Calculated properties

monoclinic Pd2Al3 in C2/m, Au_Pd, -1.5% biaxial strain in the (11-20) plane, 1/12 doping by DFT-PBE => density of states within about 0.4 eV of the Fermi energy 0.238 states/eV per atom
alpha-Si3N4, Bi_Si (site 2 of 2), 1 out of 12 by DFT (LDA) => calculated largest E_g near the Fermi energy 1.908 eV, calculated energy gap between occupied and unoccupied states 0.000 eV [lab value: undoped Si3N4 (P31c): optical gap 5.6 eV (powder, diffuse reflectance edge)]
orthorhombic CoWP in Pnma by PET-OMat-S (machine-learned potential) => volume per atom 12 Å^3/atom
trigonal Ga2NP in P3m1, C_N, 25% C substitution by DFT-PBE => density of states within about 0.4 eV of the Fermi energy 0.113 states/eV per atom
orthorhombic TiSnO4 in Cmmm by DFT (LDA) => formation energy -2.6 eV atom⁻¹
orthorhombic CrCoCu in Imm2, (110) surface plane, slab thickness = 10.1 Å by DFT (LDA) (remark: doubtful) => work function Φ 5.4 eV
rhombohedral Sn2SO3 in R-3m by r²SCAN+D3(BJ) => calculated energy band gap 2.4 eV
rock-salt ScBi in Fm-3m by DFT-PBEsol => formation energy -0.7 eV atom⁻¹
ThCr2Si2-type BaRu2As2 in I4/mmm, P substituting for As, 1 in 10 by DFT (r2SCAN) => density of states within about 0.4 eV of the Fermi energy 0.359 states/eV per atom
CsKH2F4 in I422, neutral Cs vacancy, under -1.5% of biaxial strain in the (001) plane, 32-atom cell, from the pure elements by MACE-MPA-0 (machine-learned potential) => E_f 4.3 eV
W2Se3Te in C2/m, sheet, 1 layer by LAK => calculated smallest direct gap 1.613 eV
cubic ScCo2 in Fd-3m, neutral H_i, 24-atom supercell, Co-rich conditions by DFT-PBE => E_f 0.1 eV
NbV in Cmmm, (100) surface, 4.8 Å film by DFT-PBE => work function Φ 3.6 eV
rhombohedral Ag in R-3m, (11-20) surface plane, slab thickness = 4.3 Å by DFT (r2SCAN) => density of states within about 0.2 eV of the Fermi energy 0.300 states/eV per atom
orthorhombic WMoGe2Si2 in Cmmm, (010) surface plane, slab thickness = 8.1 Å by DFT-PBE => density of states within about 0.2 eV of the Fermi energy 0.454 states/eV per atom
hexagonal NaCdP in P6_3mc, neutral P_i, 24-atom supercell, referenced to the pure elements by DFT (r2SCAN) => E_f 1.1 eV